Computed values

BiCu2InO4 (P2/m) by PBE+U => electron effective mass m* 0.59 mₑ
InGaAl2As2Sb2 (Pm) by SevenNet-l3i5 (machine-learned potential) => atomic volume 28.3 Å³ per atom
NiZnGa2 (P-3m1) by DFT (PBEsol) => lowest zone-center optical phonon frequency (negative if imaginary) 116.2 cm^-1
SnSi3C2Ge2 (Pmm2) by PET-MAD-S 1.6 (machine-learned potential) (remark: doubtful: it relaxed to a cell whose proportions differ from the given one's by over 8%) => atomic volume 16.4 Å³ per atom
ordered W0.75Mo0.25O3 (Pmm2), +1.6% biaxial strain parallel to (001) by PET-MAD-S 1.6 (machine-learned potential) => atomic volume 14.2 Å³ per atom
Cu2MnSn (Cmcm), -2.25% biaxial strain parallel to (100) by PET-OMat-S (machine-learned potential) => energy relative to the unstrained structure 7.107 meV/atom, mean in-plane stress σ∥ (positive = tensile) -3.388 GPa
B3N2As (Imm2) by revPBE (remark: doubtful: it includes the strain energy of another functional's geometry) => E_f -0.11 eV/atom
ordered Ge0.375Si0.625 (Cm), ε_[100] = +1%, uniaxial by DFT (PBE) => direction-averaged hole mass mh (harmonic mean) 0.167 mₑ
Sc2TaVAl2As2 (Pm) by DFT-LDA => density of states within about 0.2 eV of the Fermi energy 0.378 states/eV per atom
MgCu2O3 (P4mm), under an applied pressure of 12 GPa by rev-vdW-DF2 => atomic volume 9.4 Å³ per atom [expt.: MgCu2O3 (Pmmn) at ambient pressure: volume = 9.94 Å³/atom (diffraction)]
cubic GeTiO3 by DFT (PBEsol) (remark: doubtful) => electron effective mass m* 0.27 mₑ
WC2 (P6222) by DFT (PBEsol) => density of states at the Fermi level 0.320 states/eV per atom
MgCdW2O8 (P2) by PET-OMat-S (machine-learned potential) => bulk elastic modulus 124 GPa
ordered CdS0.5Se0.5 (Cm), ordering with Cm symmetry, 56% of pairs unlike by WC => E_f -0.60 eV/atom
Cu2InAlO4 (P2/m) by DFT-LDA => atomic volume 11.4 Å³ per atom
ScTi4TaGa8 (C2/m) by DFT (PBE) => shortest bond length from Ti to its first coordination sphere 2.694 Å, longest center-to-vertex distance in the Ti coordination polyhedron 2.758 Å